Within PBEsol, MgZrIrAl (F-43m) is found to have a computed minimum direct band gap of 1.439 eV.

Within evGW0@r2SCAN, LiSrN (P4₂/mmc) is found to have a computed minimum direct band gap of 1.604 eV.

Within evGW@r2SCAN, MgSnO3 (R32) is found to have a computed minimum direct band gap of 5.205 eV.

K₂AgSbO₄ (I-4) (+1% isotropic strain within the (001) plane) was studied in DD-r2SCANH, where its computed minimum direct band gap equals 3.892 eV.

Within r²SCAN, In2Al3As3P2 (R3m) is found to have a computed minimum direct band gap of 1.854 eV.

MgZn3Se2Te2 (P3m1) (on the lattice of CdZn3Se2Te2) was studied in M06-SX, where its computed minimum direct band gap equals 1.486 eV.

Within r²SCAN, Ag₆As₂O₆SeS (R3) is found to have a computed minimum direct band gap of 0.972 eV.

Within r²SCAN, Ba₃In₂O₆ (I4/mmm) is found to have a computed minimum direct band gap of 1.963 eV.

Ca₂ZrTiN₄ (P2/m) (under 4 GPa pressure) was studied in r²SCAN, where its computed minimum direct band gap equals 0.443 eV.

SrHgF₄ (P4/mmm) (in the unit cell of CaHgF₄) was studied in HSE12s, where its computed minimum direct band gap equals 5.029 eV and its median optical transition energy E_med equals 15.46 eV.

In experiments on ZnSe (zincblende, F-43m) at ambient pressure, the band gap is 2.67 eV. ZnSe (under 0.5 GPa pressure) was studied in HSE06, where its computed minimum direct band gap equals 2.407 eV.

Within HSE06, ZrGeO₄ (Cmmm) is found to have a computed minimum direct band gap of 3.131 eV.

SnSi₃ (P-4m2) (under 2 GPa pressure) was studied in GLLB-SC, where its computed minimum direct band gap equals 0.722 eV.

HRhS₂ (Pmn2₁) (+2% isotropic strain within the (010) plane) was studied in DD-RSH-CAM, where its computed minimum direct band gap equals 1.743 eV.

Within PBEsol, La₂AlInO₆ (R-3) is found to have a computed minimum direct band gap of 4.277 eV.

Cd₂HgSeTe₂ (Cm) was studied in TASK, where its computed minimum direct band gap equals 1.085 eV.

Li₂KInCl₆ (R-3) was studied in HSE06, where its computed minimum direct band gap equals 5.439 eV.

AuCuIn2O4 (P-6m2) (at 4 GPa) was studied in r2SCAN+SOC, where its computed minimum direct band gap equals 1.186 eV.

Within M05-2X, Be₃ZnSe₄ (P-43m) (+0.5% isotropic strain within the (110) plane) is found to have a computed minimum direct band gap of 5.670 eV.

marcasite-type FeSe₂ (+1% isotropic strain within the (010) plane) was studied in r2SCANh, where its computed minimum direct band gap equals 2.026 eV.

Within PBEsol, Ca₃Se₂Te (P-3m1) (under 3 GPa pressure) is found to have a computed minimum direct band gap of 2.105 eV.

GaAl2B2Sb5 (Imm2) was studied in HSE12, where its computed minimum direct band gap equals 0.826 eV.

In the lab, unstrained SnS2 (P-3m1) shows a smallest direct gap of 2.88 eV (optical measurement). 2H-SnS2 (P-3m1) (-0.8% biaxial strain in the (10-10) plane) was studied in BEEF-vdW, where its computed minimum direct band gap equals 1.878 eV.

Within HISS, Cs₂Na₃LiF₆ (C2) is found to have a computed minimum direct band gap of 9.178 eV.